Simulation summary

NbSe4 (niobium selenide) (space group No. 15)
functional: DFT-r2SCAN
E_f: -0.6 eV/atom

double hexagonal close-packed iron monohydride
functional: DFT-r2SCAN
E_f: 0.1 eV/atom

I2O5 (space group P21/c)
functional: r2SCAN+rVV10
E_f: -0.3 eV/atom
experiment: formation enthalpy = -158.1 kJ/mol

dititanium nitride (space group No. 164)
functional: DFT-r2SCAN
E_f: -1.4 eV/atom
experiment: Ti2N (P42/mnm): formation enthalpy = -397.4 kJ/mol (handbook value quoted as experimental)

TbFe2B2 (space group I4/mmm)
functional: DFT-PBEsol
E_f: -0.5 eV/atom

GaSe (space group C2/m)
functional: r2SCAN+rVV10
E_f: -0.6 eV/atom
experiment: GaSe (phase not stated): formation enthalpy = -38 kcal/mol (298 K)

SrNi3Cd5 (space group I4mm)
functional: DFT-r2SCAN
E_f: 0.0 eV/atom

NaScTi2O6 (sodium scandium titanium oxide) (space group No. 26)
functional: DFT-HSE06
E_f: -3.1 eV/atom

Li2HF (space group No. 166)
functional: DFT-r2SCAN
E_f: -1.8 eV/atom

rubidium triiodide (space group No. 69)
functional: rev-vdW-DF2
E_f: -0.7 eV/atom
experiment: RbI3 (orthorhombic, Pnma): formation enthalpy = -345 kJ/mol, or -0.894 eV/atom

Na2CuGaP2 (sodium copper gallium phosphide) (space group No. 59)
functional: r2SCAN+rVV10
E_f: -0.5 eV/atom

silver(I) iodide (space group No. 63)
functional: r2SCAN+rVV10
E_f: -0.3 eV/atom
experiment: AgI (phase not stated): formation enthalpy = -61.84 kJ/mol, or -0.3205 eV/atom (298 K)